Simulation summary

PbAsO3Cl (space group R-3), (0001) surface | DD-RSH-CAM, with the vacuum from r²SCAN+rVV10 | ionisation energy by DD-RSH-CAM: 8.59 eV | electron affinity by DD-RSH-CAM: 3.21 eV
ArHgAs4O6 (space group P6/mmm, #191) | vdW-DF3-opt2 | net moment: 0.00 μB per atom
Cu4ZrS4 (space group P-42m, #111) | HSE06+D3 | calculated band gap: 2.19 eV
NiRuP (space group F-43m), (111) surface | RPBE | adsorption energy of N by RPBE: 0.71 eV | adsorption energy of O by RPBE: 0.89 eV | adsorption energy of N less that of O by RPBE: -0.18 eV
Zr2PTe2 (space group P-3m1, #164) | r²SCAN | net moment: 0.00 μB per atom
MgZrAl2 (space group P4/mmm, #123) | r²SCAN | volume: 18.3 Å³ per atom
ReIr2 (space group I4/mmm), (001) surface | GGA-PBE | surface energy: 2.54 J/m²
LiScZrTe4 (space group P3m1, #156) | r²SCAN+D4 | volume: 27.9 Å³ per atom
Ca2CuNiN2 (space group P42/mnm, #136) | r²SCAN | energy of formation: -0.69 eV per atom
Ag2Au3SeS4 (space group C2/m) | HSE | calculated least direct gap: 0.96 eV | calculated band gap with spin-orbit coupling: 0.90 eV
rock-salt MgO | r²SCAN | volume: 9.3 Å³ per atom [experiment: volume = 9.35 Å³/atom (300 K, diffraction)]
Ta6C2N (space group P-31m) | r²SCAN | net moment: 0.00 μB per atom
Co3TeO6 (space group R3, #146) | r²SCAN+U | density: 6.15 g/cm³
Li2SiTe3 (space group Cmc21, #36) | r²SCAN+rVV10 | volume: 29.4 Å³ per atom
PrYMg4 (space group P4/nmm) | r²SCAN (remark: 4f moments left out) | net moment: 0.02 μB per atom
rhombohedral BiI3 (space group R-3) | r²SCAN+rVV10 | barrier to sliding: 1.30 meV/Å²
ThAuGe(10-13) surface (space group P63/mmc, #194) | r²SCAN+rVV10 | surface energy: 1.53 J/m²
10^20.53 cm⁻³ Zn-doped GaSb from growth at 700 °C and anion share 0.5 | VASP (PBEsol with hybrid band edges) | log10 of the holes per cm³: 20.52 | acceptor level: 0.0107 eV
PaPt3Ge (space group P4/nmm) | r²SCAN (remark: the magnetic order is undecided) | largest atomic moment: 0.33 μB | magnetisation: 0.06 T | size of the spin polarisation at Fermi level: 8 % | lead of parallel spins over the best other order: 3 meV per magnetic atom
LiBiCdCl6 (space group P312, #149) | r²SCAN+rVV10 | density-of-states mass of the electrons: 0.88 mₑ | electron mass in the lightest direction: 0.42 mₑ | electron mass in the heaviest direction: 0.66 mₑ | electrons' distance to the next band at their edge: 1.12 eV | density-of-states mass of the holes: 6.64 mₑ | hole mass in the lightest direction: 1.16 mₑ
ZnBeS2 (space group P3m1) | r²SCAN+rVV10 | density: 3.42 g/cm³ | energy above competing phases: 55 meV/atom | cohesive energy: 3.98 eV/atom
BaAl2 (space group Imma, #74) | GGA-PBE | density: 3.89 g/cm³ | energy above competing phases: 4 meV/atom | cohesive energy: 3.17 eV/atom | states at Fermi level: 0.14 per eV per atom
0.2% Ta-doped Cu with 200 nm grains and Σ5(100) twist GBs | PBE segregation energy in McLean's isotherm | solute left in the grains: 0.164 at%
HoPtAs (space group P63/mmc, #194) | r²SCAN | density: 12.14 g/cm³ | energy above competing phases: -4 meV/atom | states at Fermi level: 0.22 per eV per atom
SiO2: α-quartz with 2 H added, structure 01d4c7 | Our DFT code (PBEsol) | energy from the start: -0.89 eV
Cs2ZnO2 (space group I4/mmm, #139) | r²SCAN | electronic permittivity by r2SCAN: 3.02
Pb3O2Se (space group C2/m, #12) | HSE | calculated band gap: 0.28 eV
CmCrGe3 (space group P63/mmc, #194) | r²SCAN | density: 9.14 g/cm³ | energy above competing phases: 23 meV/atom | cohesive energy: 4.14 eV/atom | states at Fermi level: 0.35 per eV per atom
Ir2Si (space group Fm-3m) | r²SCAN | density: 15.52 g/cm³ | cohesive energy: 6.84 eV/atom | states at Fermi level: 0.785 per eV per atom [experiment: Ir2Si (Pnma): density = 17.066 g/cm³ (X-ray)]
ZrNi2Si2 (space group I4/mmm) | r²SCAN | volume: 13.6 Å³ per atom [experiment: volume = 13.61 Å³/atom (diffraction)]
ThInPo (space group I4/mmm, #139) | r²SCAN | volume: 31.1 Å³ per atom
Hf2Bi (space group P4/nmm, #129) | r²SCAN+rVV10 | volume: 23.9 Å³ per atom